Simulation summary

| formula | symmetry | case | theory | remark | result | measured |
|---|---|---|---|---|---|---|
| Al4Ga2N3As3 | #8 | uniaxially strained by +1% along [010] | GGA-PBEsol | - | mean atomic volume 16 Å3/atom | - |
| α-tungsten(VI) oxide | #130 | uniaxially strained by +1.5% along [001] | DFT-LDA | doubtful | conduction-band effective mass 0.26 m0 | unstrained WO3 (P21/c): electron mass 0.9 m_e (298 K, approximate value) |
| C3H9Br2IO | C2/c | - | HSE | doubtful | hole effective mass mh* harmonically averaged over directions 3.406 m0 | - |
| Zr3SeTe5 | #156 | - | DFT-LDA | - | calculated bandgap 0.0 eV | - |
| orthorhombic tridymite (silicon dioxide) | #20 | - | rev-vdW-DF2 | doubtful | hole effective mass mh* harmonically averaged over directions 2.458 m0 | - |
| Sb2Se2Te | #166 | uniaxially strained by -2% along [11-20] | rVV10 | - | strain energy 2.106 meV/atom; tension-positive uniaxial stress -1.132 GPa | - |
| MoVTa4 | #38 | - | MACE-MPA-0 (machine-learned potential) | - | frequency of the lowest Γ-point optical mode (negative values denote imaginary frequencies) 96.57 1/cm | - |
| SnAu2BaSeO3 | #1 | - | SevenNet-0 (machine-learned potential) | - | mean atomic volume 22 Å3/atom | - |
| Nb2WCo4Ag | Pmmm | - | r²SCAN | - | theoretical density 11.05 g/cc; mean NN distance 2.570 Å; lattice constant a 3.727 Å; lattice parameter b 3.824 Å; lattice parameter c 7.521 Å; average Ag-site bond length (12 nearest neighbors) 2.741 Å | - |
| Ag2Ba2Te2Se | #12 | - | r²SCAN+D3(BJ) | doubtful | conduction-band effective mass 0.53 m0 | - |
| Ba6AlBiSb | P-6 | - | GGA-PBEsol | - | electronic density of states near the Fermi level (within about 0.2 eV) 0.973 states/eV per atom | - |
| monoclinic CuO | C2/c | - | r²SCAN | - | mean atomic volume 11 Å3/atom | volume 10.13 Å³/atom (diffraction) |